When Hf1 O6 V1 W1 (P312) is calculated with PBEsol (remark: not the ground state), the minimum optical phonon frequency ω_min at the Γ point (imaginary modes negative) is 109.2 cm^-1.
We ran HSE06 on Mo1 N1 Zr1 (P4/nmm) (at 8 GPa) and found that its minimum optical phonon frequency ω_min at the Γ point (imaginary modes negative) is 144.9 cm^-1.
We ran r²SCAN on Ca1 O6 S1 Zn2 (R-3) and found that its minimum optical phonon frequency ω_min at the Γ point (imaginary modes negative) is 122.1 cm^-1, its ⟨ε∞⟩ is 3.445, its isotropically averaged refractive index n(λ → ∞) is 1.856 and its refractive index difference ne − no is -0.151.
When orthorhombic lanthanum orthotantalate (-1.2% (010) biaxial strain) is calculated with PBEsol, the minimum optical phonon frequency ω_min at the Γ point (imaginary modes negative) is 66.39 cm^-1, the ⟨ε∞⟩ is 5.152 and the isotropically averaged refractive index n(λ → ∞) is 2.270. Experiment gives unstrained LaTaO4 (monoclinic P21/c) an electronic permittivity of 4.63 (ceramic, 300 K, infrared reflectivity fit).
When B7 N3 P2 Sb2 (R3m) is calculated with r²SCAN, the minimum optical phonon frequency ω_min at the Γ point (imaginary modes negative) is -44.16 cm^-1.
When vanadium(IV) selenide (P63mc) (lattice fixed to that of VS2) is calculated with rVV10, the minimum optical phonon frequency ω_min at the Γ point (imaginary modes negative) is 43.13 cm^-1.
We ran HISS on SrLiAs (P63/mmc) and found that its minimum optical phonon frequency ω_min at the Γ point (imaginary modes negative) is 92.17 cm^-1.
We ran r2SCAN+rVV10 on Hf1 O6 Si1 Sn2 (R3) (-3% (0001) biaxial strain) and found that its minimum optical phonon frequency ω_min at the Γ point (imaginary modes negative) is 119.2 cm^-1.
When Cd1 Cu2 S1 Se3 Sn1 (Cm) is calculated with PBEsol, the minimum optical phonon frequency ω_min at the Γ point (imaginary modes negative) is 47.94 cm^-1.
We ran MACE-MPA-0 (machine-learned potential) on Na3 Pd1 (I4/mmm) and found that its minimum optical phonon frequency ω_min at the Γ point (imaginary modes negative) is 72.59 cm^-1.
When tetragonal zircon BiVO4 (I41/amd) (+0.8% uniaxial strain along [100]) is calculated with PBEsol, the minimum optical phonon frequency ω_min at the Γ point (imaginary modes negative) is 70.59 cm^-1.
We ran HISS on Cu2 In1 (Cmcm) (at 4 GPa) and found that its minimum optical phonon frequency ω_min at the Γ point (imaginary modes negative) is 22.71 cm^-1.